Computed values

At the PBE+D3(BJ) level, SiSe2 [P42/mnm] shows a volume of 21 Å³/atom. When SiSe2 (Ibam) is measured, the volume is 28.25 Å³/atom (diffraction).
According to MACE-MPA-0 (machine-learned potential), intermetallic WRe2 [No. 164] has a volume of 16 Å³/atom.
At the MACE-MPA-0 (machine-learned potential) level, CsGaOSe [Pmm2] shows a volume of 26 Å³/atom.
According to SevenNet-0+D3(BJ) (machine-learned potential), ScInGa2O6 [Cm] has a volume of 12 Å³/atom.
According to SCAN, zinc-blende AlP [F-43m] has a volume of 20 Å³/atom.
At the DFT-PBE level, distrontium cuprate [No. 71] (-1.6% biaxial strain in the (001) plane) shows a volume of 15 Å³/atom. In the lab, unstrained Sr2CuO3 (Immm) shows a volume of 14.54 Å³/atom (diffraction).
According to SevenNet-l3i5 (machine-learned potential), ordered Hf0.5Zr0.5FeSi [No. 189] has a volume of 15 Å³/atom.
According to DFT-PBEsol, ordered Rb0.75Li0.25Ge [No. 62] has a volume of 31 Å³/atom.
According to AM05, barium lead phosphide (BaPbP) [No. 187] has a volume of 31 Å³/atom.
According to PET-OMat-S (machine-learned potential), lithium nickel aluminum oxide (Li2NiAlO4) [No. 12] has a volume of 8 Å³/atom.
According to rev-vdW-DF2, Pb3GeO4 [Cm] has a volume of 18 Å³/atom.
According to DFT (LDA), intermetallic BaMg14Ga [No. 38] (-0.5% biaxial strain in the (010) plane) has a volume of 23 Å³/atom.
According to DFT-PBE, gallium antimonate [No. 152] has a volume of 16 Å³/atom.
According to MACE-MPA-0 (machine-learned potential), scandium aluminum gallium nitride (Sc2AlGa3N6) [No. 6] has a volume of 10 Å³/atom.
According to DFT-PBE, intermetallic IrPd [No. 164] has a volume of 15 Å³/atom.
At the DFT-PBE level, indium gallium aluminum nitride (InGaAlN3) [No. 8] shows a volume of 13 Å³/atom.
According to DFT-PBE, ordered Hg0.5Zn0.5Se0.5Te0.5 [No. 160] has a volume of 30 Å³/atom.
According to PET-OMAD-S (machine-learned potential), barium cadmium phosphide (BaCd2P2) [No. 164] has a volume of 25 Å³/atom.
At the DFT-PBEsol level, BaSc2B2O7 [R32] shows a volume of 18 Å³/atom.
At the DFT-PBEsol level, nickel gallate [No. 139] (remark: doubtful) shows a volume of 10 Å³/atom.
According to DFT-PBEsol, tantalum germanide (TaGe) [No. 194] has a volume of 22 Å³/atom.
According to CHGNet 0.3.0 (machine-learned potential), SiWO5 [Pm] has a volume of 14 Å³/atom.
According to rigid-ion Morse (force field), lithium oxide [No. 225] (-2% biaxial strain in the (111) plane) has a volume of 8 Å³/atom. Measurements on unstrained Li2O (Fm-3m) find a volume of 8.22 Å³/atom (diffraction).
At the PET-OMat-S (machine-learned potential) level, ordered Zn0.5Cd0.5Te [No. 115] (+2.4% biaxial strain in the (001) plane) shows a volume of 33 Å³/atom.